Simulation summary

compound  space group  case  experiment  theory  remark  result
K2AgCuTe2  No. 187  Ba-on-K substitution (Ba_K), 1 in 8  -  HSE06  -  theoretical largest eigenvalue gap in the neighborhood of the Fermi level 1.222 eV; theoretical energy gap between occupied and unoccupied states 0.000 eV
ordered Zr0.75Hf0.25O2  No. 25  -  -  r2SCAN  -  theoretical largest eigenvalue gap in the neighborhood of the Fermi level 4.682 eV; theoretical energy gap between occupied and unoccupied states 4.682 eV
MgCd5STe5  No. 156  neutral vacancy on the Cd sublattice (V_Cd) (site 2 of 5), 36-atom cell  -  r2SCAN  doubtful  theoretical largest eigenvalue gap in the neighborhood of the Fermi level 1.157 eV
ordered Cd0.2Hg0.4Zn0.4S  No. 160  -  -  HSE06  -  theoretical largest eigenvalue gap in the neighborhood of the Fermi level 1.267 eV; theoretical energy gap between occupied and unoccupied states 1.267 eV
LiFeC2O6  No. 148  N-on-O substitution (N_O), 1 in 24  -  r2SCAN  not the ground state  theoretical largest eigenvalue gap in the neighborhood of the Fermi level 1.397 eV; theoretical energy gap between occupied and unoccupied states 1.397 eV
LiF2H  P63/mmc  -  -  ωB97X  -  theoretical largest eigenvalue gap in the neighborhood of the Fermi level 15.47 eV; theoretical energy gap between occupied and unoccupied states 15.47 eV
MgZrTiO5  No. 8  neutral antisite Ti on the Zr sublattice (Ti_Zr) (site 1 of 2), 48-atom cell  -  HSE06  -  theoretical largest eigenvalue gap in the neighborhood of the Fermi level 4.720 eV; theoretical energy gap between occupied and unoccupied states 4.720 eV
roquesite (CuInS2)  -  Ge-on-S substitution (Ge_S), 1 in 16  undoped CuInS2 (chalcopyrite, I-42d): band gap 1.43 eV  HSE06  -  theoretical largest eigenvalue gap in the neighborhood of the Fermi level 0.417 eV; theoretical energy gap between occupied and unoccupied states 0.417 eV
TlPS3  Immm  -  -  HISS  -  theoretical largest eigenvalue gap in the neighborhood of the Fermi level 3.321 eV; theoretical energy gap between occupied and unoccupied states 3.321 eV
La4MnOSe6  P63mc  Sr substituting for La (site 1 of 2), 1 in 8  -  mTASK  -  theoretical largest eigenvalue gap in the neighborhood of the Fermi level 2.837 eV
CdAs2  No. 98  -  band gap 1.0 eV (approximate value, crystalline)  DD-RSH-CAM  -  theoretical largest eigenvalue gap in the neighborhood of the Fermi level 0.921 eV; theoretical energy gap between occupied and unoccupied states 0.921 eV
BaMnAs2O8  No. 12  neutral vacancy on the O sublattice (V_O) (site 1 of 3), 36-atom cell  -  HSE06  not the ground state  theoretical largest eigenvalue gap in the neighborhood of the Fermi level 2.197 eV; theoretical energy gap between occupied and unoccupied states 2.197 eV; total spin magnetic moment of the cell 9 μB; highest spin magnetic moment among all atomic sites 3.396 μB
SnS  No. 11  neutral interstitial O atom (O_i), 32-atom cell  undoped SnS (orthorhombic, Pnma): band gap 1.07 eV (ceramic)  r2SCAN  -  theoretical largest eigenvalue gap in the neighborhood of the Fermi level 0.802 eV; theoretical energy gap between occupied and unoccupied states 0.802 eV
Cs3Li3Fe3AsS5  No. 1  middle pair  -  HSE06  doubtful  theoretical largest eigenvalue gap in the neighborhood of the Fermi level 0.990 eV
LaTaN2O  No. 42  -  LaTaN2O (perovskite): optical gap 2.0 eV (powder, from absorption onset wavelength, diffuse reflectance)  r2SCAN  -  theoretical largest eigenvalue gap in the neighborhood of the Fermi level 1.177 eV; theoretical energy gap between occupied and unoccupied states 1.177 eV
3R-CuInO2  -  -  -  HSE06  -  theoretical largest eigenvalue gap in the neighborhood of the Fermi level 1.683 eV; theoretical energy gap between occupied and unoccupied states 1.683 eV
SbFeO2F2  No. 15  -  -  PBE0  -  theoretical largest eigenvalue gap in the neighborhood of the Fermi level 3.157 eV; theoretical energy gap between occupied and unoccupied states 3.157 eV; highest spin magnetic moment among all atomic sites 4.215 μB
La2W3O12  No. 15  -  -  HSE06  -  theoretical largest eigenvalue gap in the neighborhood of the Fermi level 5.380 eV; theoretical energy gap between occupied and unoccupied states 5.380 eV
ordered Mg0.25Cd0.75Se  No. 156  Cl-on-Se substitution (Cl_Se) (site 1 of 4), 1 in 16  -  HSE06  -  theoretical largest eigenvalue gap in the neighborhood of the Fermi level 1.646 eV; theoretical energy gap between occupied and unoccupied states 0.000 eV
HfS3  P21/m  La substituting for Hf, 1 in 8  undoped HfS3 (ZrSe3 type, P21/m): optical gap 2.8 eV (optical absorption)  HSE06+D3(BJ)  -  theoretical largest eigenvalue gap in the neighborhood of the Fermi level 1.569 eV; theoretical energy gap between occupied and unoccupied states 0.321 eV; total spin magnetic moment of the cell 1 μB; highest spin magnetic moment among all atomic sites 0.093 μB
SnSi2  No. 10  -  -  HSE06  -  theoretical largest eigenvalue gap in the neighborhood of the Fermi level 0.504 eV; theoretical energy gap between occupied and unoccupied states 0.504 eV
BaNiO3  No. 186  P-on-Ni substitution (P_Ni), 25% P  -  DD-r²SCANH  -  theoretical largest eigenvalue gap in the neighborhood of the Fermi level 1.480 eV; total spin magnetic moment of the cell 1 μB; highest spin magnetic moment among all atomic sites 1.059 μB
Pb7S3Se4  Cm  Te substituting for Se (site 1 of 4), 1 in 12  -  HSE06  -  theoretical largest eigenvalue gap in the neighborhood of the Fermi level 0.831 eV; theoretical energy gap between occupied and unoccupied states 0.831 eV
zinc-blende InP  No. 216  Ru-on-In substitution (Ru_In), 1 in 16  undoped InP (zinc-blende, F-43m): band gap 1.29 eV  PBEsol  -  theoretical largest eigenvalue gap in the neighborhood of the Fermi level 0.404 eV; theoretical energy gap between occupied and unoccupied states 0.000 eV
ordered Cd0.375Zn0.625Te  No. 25  -  -  PBEsol+D3(BJ)  -  theoretical largest eigenvalue gap in the neighborhood of the Fermi level 0.799 eV; theoretical energy gap between occupied and unoccupied states 0.799 eV
ordered PtS1.6Se0.4  No. 164  Cl-on-S substitution (Cl_S) (site 1 of 4), 1 in 24  -  TM  -  theoretical largest eigenvalue gap in the neighborhood of the Fermi level 0.289 eV; theoretical energy gap between occupied and unoccupied states 0.000 eV
MgTiIrGa  No. 216  Ta-on-Ti substitution (Ta_Ti), 1 in 16  -  r²SCAN+rVV10  -  theoretical largest eigenvalue gap in the neighborhood of the Fermi level 1.244 eV; theoretical energy gap between occupied and unoccupied states 0.000 eV
ordered PbS0.125Se0.375Te0.5  No. 166  Sb-on-Se substitution (Sb_Se), 1 in 6  -  HSE06  -  theoretical largest eigenvalue gap in the neighborhood of the Fermi level 0.627 eV; theoretical energy gap between occupied and unoccupied states 0.000 eV
NiRhF6  No. 149  neutral interstitial H atom (H_i), 24-atom cell  -  LDA+U  -  theoretical largest eigenvalue gap in the neighborhood of the Fermi level 1.373 eV; theoretical energy gap between occupied and unoccupied states 0.000 eV
Fr2RbBiF6  Fm-3m  neutral Rb-on-Fr antisite, 40-atom cell  -  DD-RSH-CAM  -  theoretical largest eigenvalue gap in the neighborhood of the Fermi level 8.599 eV; theoretical energy gap between occupied and unoccupied states 8.599 eV
CdZn6S7  C2  neutral Zn vacancy (site 3 of 3), 28-atom cell  -  HSE06  doubtful: the moment doesn't fit the electron count, so bands are partly filled on this k-mesh  theoretical largest eigenvalue gap in the neighborhood of the Fermi level 2.729 eV; theoretical energy gap between occupied and unoccupied states 0.000 eV; total spin magnetic moment of the cell 0.750 μB; highest spin magnetic moment among all atomic sites 0.320 μB
CsKPdH4  No. 119  neutral H self-interstitial (H_i), 56-atom cell  -  EV93  doubtful  theoretical largest eigenvalue gap in the neighborhood of the Fermi level 1.030 eV